## tetragonal SiC in I-4m2, No. 119, point defect B_Si, (001)-oriented, in-plane biaxial strain of -1.2%, 1 of 16 sites doped
SevenNet-0+D3(BJ) (machine-learned potential) results
substitution energy: 1.67 eV

## KLiTa2O6 in R3, neutral Ta vacancy (site 1 of 2), 30-atom cell, from the pure elements
DFT (PBEsol) results
formation energy: 16.74 eV

## tetragonal B2PAs in P-4m2, No. 115, neutral point defect H_i, 32-atom supercell, elemental reference states
SCAN results
remark: doubtful: it includes the strain energy of another functional's geometry
formation energy: 2.29 eV

## orthorhombic HfTiSi2 in Pmc2_1, No. 26
MS2 results
density of states within about 0.4 eV of the Fermi level: 0.340 states/eV per atom

## monoclinic WMoTe4 in Cm, No. 8
r2SCAN+D3(BJ) results
volume: 25.6 Å³/atom

## PbGe3 in P-4m2, neutral Pb vacancy, 32-atom cell, Ge-rich
DFT (PBE) results
formation energy: 1.76 eV

## monoclinic Li2In2SeS3 in C2, No. 5, point defect P_S (site 2 of 2), 8.33% P-doped
DFT (LDA) results
net spin moment of the cell: 1 μB
largest spin moment on one atom: 0.272 μB

## orthorhombic Mg2ZnO3 in Immm, No. 71, (010) surface plane, slab thickness = 6.4 Å
DFT (PBE) results
mean distance to the nearest neighbour: 2.119 Å
distance between the film's outermost nuclei: 4.340 Å
shortest distance between two atoms: 2.089 Å

## rhombohedral HfZr3CN3 in R3m, No. 160, neutral point defect V_N (site 1 of 3), 32-atom supercell, elemental reference states
MACE-MPA-0 (machine-learned potential) results
formation energy: 3.27 eV

## beta-GaSe in P63/mmc, sheet, 2 layers
r2SCAN+D3(BJ) results
computed band gap: 2.09 eV
experiment: GaSe (P63/mmc): band gap = 2.3 eV (film, 3 layers, 77 K, scanning tunnelling spectroscopy)

## PtPdGeSi in Pmn21, (100) surface, 5.4 Å film
WC results
surface energy: 1.57 J/m2

## cubic TaOs2Al in Fm-3m, No. 225, point defect Zn_Al, substitution level 1/8
DFT (PBEsol) results
substitution energy: 1.50 eV